Formula; Symmetry; Case; measured; Functional; Remark; Result
MgCdZn2O4; Amm2; (010) surface, 7.9 Å film; -; r²SCAN; -; work function 5.58 eV
orthorhombic SiO2; #46; -; -; PBEsol; -; "cell parameter a 9.877 Å; unit-cell parameter b 8.572 Å; cell parameter along the c axis 5.123 Å"
cubic Li15Si4; #220; Ge_Si, sublattice concentration 1/8; -; WC; doubtful: it includes the strain energy of another functional's geometry; substitution energy -0.50 eV
(110)-oriented zincblende HgSe surface; -; 6.7-Å-thick slab; -; PBEsol; doubtful: it includes the strain energy of another functional's geometry; γ_surf 0.23 J/m^2
(100)-oriented orthorhombic HInO2 surface; #31; 6.5-Å-thick slab; -; LDA; -; VBM depth below vacuum 7.03 eV
monoclinic Al5InGa2Te3Se5; #6; -; -; MACE-MPA-0+D3(BJ) (machine-learned potential); -; E_form -0.49 eV per atom
monoclinic AlSe; #12; atomically thin sheet, 1 monolayer; -; rev-vdW-DF2; -; electron affinity (EA) 3.70 eV
bcc Sr; -; -; Sr (Fm-3m): volume 56.32 Å³/atom (diffraction); PBE; -; average volume per atom 54.1 Å^3/atom
trigonal SnPt3S2Se6; #156; P_Se (site 6 of 6), sublattice concentration 1/24; -; r²SCAN+D3(BJ); -; "cell parameter a 3.707 Å; cell parameter along the c axis 21.55 Å; average of the 3 shortest interatomic distances from the doping site 2.386 Å; volume change per atom -1.111 %"
InSb; -; thin film exposing the (110) face, t ≈ 9 Å, outermost Sb atoms replaced with Bi; -; PBEsol; -; electron affinity (EA) 3.75 eV
isoferroplatinum (Pt3Fe); -; Ru_Fe, with 12.5% ruthenium; -; PBE+rVV10L; "not the ground state; doubtful"; "N(E) within ~0.4 eV of E_F 1.071 states/eV per atom; spin polarization ratio near the Fermi energy -30.15 %; net spin magnetisation per cell 28.29 Bohr magnetons; largest single-site spin moment (m_max) 3.266 Bohr magnetons"
Cs2Pb2I5Br; I4/mmm; -; -; r²SCAN; -; "density 4.693 g/cc; mean nearest-neighbour distance 3.359 Å; cell parameter a 8.972 Å; cell parameter along the c axis 12.26 Å; mean interatomic distance between bromine and its 2 nearest neighbouring atoms 2.971 Å; mean interatomic distance between iodine and its 2 nearest neighbouring atoms 3.171 Å"